Calculated properties

ZnHgMgTe3 (No. 156)
functional: DFT-PBEsol
computed E_gap: 0.29 eV

CuTe, sheet, +3% biaxial strain in its plane
functional: DFT-PBE
computed E_gap: 0.00 eV

AlIn2As3 (No. 9), in the unit cell of In2AlP3
functional: DFT-PBEsol
computed E_gap: 0.97 eV

ZnCdK2P2 (No. 187), in the unit cell of K2CdZnAs2
functional: DFT-PBEsol
computed E_gap: 0.00 eV

Sr2ZrPbO6 (Fm-3m)
functional: HSE06@PBE
computed E_gap: 4.38 eV

ZnMgO2 (No. 115)
functional: HSE03
computed E_gap: 3.46 eV
observed: Mg0.5Zn0.5O (alloy): band gap 4.5 eV (film)

Ga2In2Se3Te (No. 156), [1-100]–[0001] shear strain: +0.75%
functional: DFT (LDA)
computed E_gap: 0.00 eV

KLiSe2 (P63/mmc)
functional: GW (G0W0 from PBEsol)
computed E_gap: 1.77 eV

CoIrGeSi (No. 4), (001)-plane biaxial strain: +1.5%
functional: DFT-PBE
computed E_gap: 0.00 eV

NaLi2As (No. 225)
functional: HSE06+D3(BJ)
computed E_gap: 1.83 eV

LuRbS2 (No. 166), in the unit cell of CsLuS2
functional: HSE06@PBE
computed E_gap: 3.43 eV
observed: LuRbS2 (R-3m): optical gap 4.0 eV (at room temperature, from photoluminescence excitation spectra, on an Eu-doped single crystal)

W2TaTiN4 (No. 156), under 1.5 GPa pressure
functional: DFT-PBE
computed E_gap: 0.00 eV

Ta2O5 (No. 139)
functional: HSE06@PBE
computed E_gap: 3.44 eV
observed: Ta2O5 (orthorhombic): band gap 4.1 eV

OsSnO (Pmn21), -1.2% biaxial strain in the (001) plane
functional: DFT-PBEsol
remark: doubtful: the gap is so narrow that the bands may be crossed or inverted
computed E_gap: 0.05 eV

InN
functional: DFT-HSE06
computed E_gap: 0.70 eV
observed: band gap 0.7 eV (approximate)

W3Nb2C2N3 (No. 187)
functional: DFT-PBE
computed E_gap: 0.00 eV

cubic ZrBaO3, (001)-plane biaxial strain: +3%
functional: GW (G0W0 from PBE)
computed E_gap: 4.29 eV
observed: unstrained ZrBaO3 (perovskite, Pm-3m): band gap 5.0 eV (powder, optical spectroscopy)

ZrSi2N4 (No. 6)
functional: GFN1-xTB (tight binding)
computed E_gap: 1.31 eV

W2O3S3 (No. 35)
functional: DFT-HSE06
remark: doubtful: the step to a band edge, which was taken from another method's bands, may not hold here
computed E_gap: 0.00 eV

RbF (No. 216)
functional: GW (G0W0 from PBE)
computed E_gap: 8.12 eV
observed: RbF (rock salt, Fm-3m): band gap 10.3 eV (mostly low-temperature values)

AlCo (No. 12), NSP calculation
functional: DFT-r2SCAN
computed E_gap: 0.00 eV
observed: AlCo (Pm-3m): band gap 0 eV (metallic, no gap)

cubic BaSnO3 (Pm-3m)
functional: PBE0@PBE
computed E_gap: 3.23 eV
observed: band gap 3.1 eV (perovskite)

Ga3BAs4 (No. 215)
functional: PBE+SOC
computed E_gap: 0.42 eV

Al2InBSb4 (No. 156)
functional: DFT-PBEsol
computed E_gap: 0.00 eV